monoclinic Cd2PbHgSTe3 [Pm] was studied in hybrid DFT (HSE06), where its max. Γ phonon freq. (computed cell) equals 255.6 cm⁻¹. W2TiC2Si [Amm2] was studied in optPBE-vdW (remark: doubtful: it includes the strain energy of another functional's geometry), where its formation enthalpy equals -0.1 eV/atom. cubic MnZrF6 was studied in PBE0, where its magnetic moment equals 0.6 μB/atom. Within DFT-PBEsol, orthorhombic gallium aluminum arsenide (Ga2AlAs3) [C2221] (remark: doubtful) is found to have a relative permittivity ε_r (electronic contribution, averaged over directions) of 12.16, an average lattice thermal conductivity at 300 K of 26.94 W/m-K, a lattice thermal conductivity (κ_xx + κ_yy + κ_zz)/3 at 300 K with one isotope per element of 27.23 W/m-K and a long-wavelength index of refraction (isotropic average) of 3.487. orthorhombic titanium nickel nitride (Ti3NiN) [Cmcm] was studied in DFT-PBEsol, where its θ_D from the mean sound velocity equals 596.7 K. monoclinic HgTeS2 [C2/m] was studied in DFT (LDA) (remark: doubtful: it relaxed to a cell whose proportions differ from the given one's by over 8%), where its cell volume per atom equals 23 A^3/atom. spinel Sc2MgSe4 was studied in hybrid DFT (HSE06), where its calculated electronic band gap equals 2.0 eV. As measured, it has an optical gap of 2.3 eV (a weak edge, below a stronger one near 2.8 eV, at 295 K, from a Tauc plot of absorption, on a powder). orthorhombic SnPbSeTe [Pmn21] was studied in r²SCAN+rVV10, where its formation enthalpy equals -0.4 eV/atom. hexagonal lithium niobium oxide (LiNbO2) [P63/mmc] (under biaxial strain of +2.4% in the (11-20) plane) was studied in r²SCANh, where its calculated electronic band gap equals 2.2 eV. Within HSEsol, orthorhombic MgGeAsP [I212121] is found to have a calculated electronic band gap of 1.9 eV. Within PBEsol+D3(BJ), trigonal BS [P-3m1] is found to have a calculated lowest direct bandgap of 2.991 eV. Within DFT-PBEsol, trigonal Na3HF2 [P-3m1] is found to have a cell volume per atom of 13 A^3/atom. Within rVV10, orthorhombic LuScSe2BrCl [Pmm2] (with the lattice vectors of LuScS2BrCl) is found to have a lowest q = 0 optical phonon frequency ν_opt (minus sign if imaginary) of 46.61 cm⁻¹. rhombohedral KScC2O6 [R-3] was studied in DFT (LDA), where its calculated electronic band gap equals 3.7 eV. Within DFT (LDA), rhombohedral lanthanum bismuth aluminum oxide (LaBiAl2O6) [R3] is found to have a G_H of 113.0 GPa, a VRH-averaged elastic modulus E of 280.2 GPa, an elastic tensor component C11 of 356.4 GPa, an elastic tensor component C12 of 122.5 GPa and an elastic tensor component C13 of 77.69 GPa. GeSnSTe [C2/m] was studied in DFT-PBEsol, where its formation enthalpy equals -0.3 eV/atom.